Computed values

Q: What does HSEsol give for D019 WCo3 (P63/mmc) (+2.4% biaxial strain in the (0001) plane)?
A: The magnetic moment per atom is 0.62 μB per atom.

Task: estimate the MVS result for hexagonal GdPdAl.
Answer: magnetic moment per atom 2.47 μB per atom

Task: estimate the DFT (r2SCAN) result for Fe₄Pd₃Ni (I4/mmm) (+1.6% biaxial strain in (001), no Poisson relaxation).
Answer: magnetic moment per atom 1.75 μB per atom

Q: What does SOGGA give for double perovskite Ba₂FeMoO₆ (Fm3̄m) (under biaxial strain of -2.4% in the (110) plane)?
A: The magnetic moment per atom is 0.40 μB per atom.
Measurements on unstrained Ba2FeMoO6 (Fm-3m) find a saturation moment per atom of 0.372 μB (polycrystal, 10 K, SQUID magnetometry).

Task: estimate the WC result for AmO₂ (I4₁/amd).
Answer: magnetic moment per atom 1.67 μB per atom

Task: estimate the MGGAC result for ErIrSi₃ (I4mm) (uniaxially strained by +1.6% along [001]).
Answer: magnetic moment per atom 0.53 μB per atom

Task: estimate the DFT (LDA) result for RhCo3 (P-6m2) (+1% uniaxial strain along [0001]).
Answer: magnetic moment per atom 1.30 μB per atom

Task: estimate the DFT (r2SCAN) result for NiTiO₃ (R3) (remark: doubtful: two programs disagree under PBEsol).
Answer: magnetic moment per atom 0.40 μB per atom
Experimentally, NiTiO3 (R-3) has a saturation moment per atom of 0.446 μB (in a saturating field, 1.5 K, pulsed-field magnetisation).

Task: estimate the DFT (PBEsol) result for SrMnCl₄ (P2/m) (in the unit cell of CaMnCl₄).
Answer: magnetic moment per atom 0.83 μB per atom

Task: estimate the DFT (r2SCAN) result for MgMn₂O₄ (Cmcm).
Answer: magnetic moment per atom 1.14 μB per atom
In the lab, MgMn2O4 (phase not stated) shows a saturation moment per atom of 0.029 μB (4.2 K, approximate).

Task: estimate the DFT (r2SCAN) result for Ti₃GeO (Pm3̄m) (remark: doubtful).
Answer: magnetic moment per atom 0.61 μB per atom

Q: What does hybrid DFT (HSE06) give for Cs2LiMnH6 (P-3m1)?
A: The magnetic moment per atom is 0.20 μB per atom.

Q: What does BEEF-vdW give for PtNi (R3̄m) (ferromagnetic configuration)?
A: The magnetic moment per atom is 0.48 μB per atom.
When Ni0.5Pt0.5 (alloy, Fm-3m) is measured, the saturation moment per atom is 0.22 μB (average moment per atom).

Task: estimate the hybrid DFT (HSE06) result for CrBO₄ (I4̄).
Answer: magnetic moment per atom 0.17 μB per atom

Task: estimate the PBEsol+SOC result for MnFe₂PtPd₂ (C2/m) (in the unit cell of MnFe₂PtNi₂).
Answer: magnetic moment per atom 1.52 μB per atom

Q: What does DFT (LDA) give for MnFe₂Cd (P4/mmm)?
A: The magnetic moment per atom is 1.49 μB per atom.